Simulation summary

Calculations on Mg4AsSe2Cl in I4/mmm with WC yield an effective mass of electrons of 0.30 m_e.

Calculations on SnAg5 in R32 with HSE06 (remark: without LO-TO splitting) yield a highest-frequency Γ mode without LO–TO splitting of 153 1/cm.

Measurements on unstrained SnO2 (P42/mnm) find a volume of 11.92 Å³/atom (diffraction). With PBEsol, we obtain for rutile SnO2 in P42/mnm (-1.5% uniaxial strain along [110]) an average volume per atom of 12 A^3/atom.

With r2SCAN, we obtain for Zn3Mg2SSe4 in R3m (ε_biax = +1.6% in the (10-10) plane, all other strains zero) a softest optical mode frequency at q = 0 (negative if unstable) of 38.23 1/cm.

With r2SCAN, we obtain for Hg2Mn2STe3 in R3m a net spin moment of 1.2 μ_B/atom.

With HSE06, we obtain for GaIn2N3 in P-3m1 (uniaxially strained by -0.75% along [0001]) a theoretical electronic band gap of 1.5 eV.

With PET-OMAD-S (machine-learned potential), we obtain for Mo5Lu in P4/mmm (uniaxially strained by -1% along [100]) a softest optical mode frequency at q = 0 (negative if unstable) of 76.10 1/cm.

Calculations on spinel Sc2ZnO4 with PBEsol yield an average volume per atom of 12 A^3/atom.

With r2SCAN, we obtain for Ga4Zr3HfSb4 in I4mm a ΔH_f of -0.5 eV/atom.

Calculations on Sn2ZrSr2BaO9 in P3m1 with mTASK (remark: doubtful) yield a hole conductivity effective mass (directional harmonic mean) of 1.214 m_e.

Calculations on V6CN2 in P-31m with PBEsol+DMFT yield a largest long-lived d-shell local moment in the paramagnetic state of 0.126 μB, a largest equal-time local magnetic moment of any d shell of 1.803 μB and a quasiparticle mass renormalization of 1.275.

Calculations on HgMnSeTe in Cm with PBEsol yield a net spin moment of 0.0 μ_B/atom.

Calculations on NaBaAgSnTe2S2 in C2 with PBEsol yield an effective mass of electrons of 0.54 m_e.

With r2SCAN+rVV10, we obtain for ordered MoS0.5Te1.5 in P-3m1 ((0001) plane strained biaxially by -1%) a relative change in the (0001) interplanar spacing of 0.512 %.

With r2SCAN, we obtain for HfAg3LiSe4 in P-43m a ΔH_f of -0.8 eV/atom.

Calculations on Ga3PdMg2 in Pmm2 with r2SCAN yield a ΔH_f of -0.3 eV/atom.